Calculated properties

When SrTa$_{6}$O$_{16}$ (Cm) is calculated with r2SCANh, the calculated bandgap energy is 3.79 eV. We ran r2SCAN+U on V$_{4}$O$_{5}$(PO$_{4}$)$_{2}$ (P1) and found that its calculated bandgap energy is 1.16 eV. When Ba2In2O5 (Ima2) is calculated with DFT-HSE06, the calculated bandgap energy is 2.19 eV. Experimentally, it has an optical gap of 2.94 eV (at an unstated temperature, by diffuse reflectance spectroscopy, on a polycrystal). When Mg$_{3}$WN$_{4}$ (Pmn2$_{1}$) is calculated with DFT-HSE06, the calculated bandgap energy is 4.83 eV. When Ba$_{2}$TiO$_{4}$ (P2$_{1}$/c) is calculated with G0W0 with spin-orbit coupling, the calculated bandgap energy is 6.41 eV. We ran DFT-r2SCAN on Cs3Mo2O7Br (P63/mmc) and found that its calculated bandgap energy is 3.37 eV. We ran DFT-HSE06 on ordered In$_{0.5}$Al$_{0.5}$Sb (P$\bar{4}$m2) and found that its calculated bandgap energy is 1.27 eV. We ran DFT-HSE06 on NdCuO$_{2}$ (R$\bar{3}$m) (remark: 4f levels left out) and found that its calculated bandgap energy is 3.78 eV. As measured, it has an optical gap of 3.14 eV (powder). When AgCrF$_{4}$ (P2$_{1}$/c) is calculated with DFT-HSE06, the calculated bandgap energy is 4.13 eV. We ran DFT-HSE06 on NdVO$_{4}$ (I4$_{1}$/amd) (remark: 4f levels left out) and found that its calculated bandgap energy is 4.52 eV. When NdVO4 (I41/amd) is measured, the optical gap is 3.72 eV (zircon, single crystal, 298 K, direct, from Urbach-edge fit, optical absorption). We ran DFT-HSE06 on GdAsTe (Pnma) and found that its calculated bandgap energy is 0.51 eV. We ran DFT-HSE06 on Ba$_{2}$Bi$_{2}$O$_{5}$ (P2$_{1}$/c) and found that its calculated bandgap energy is 2.93 eV.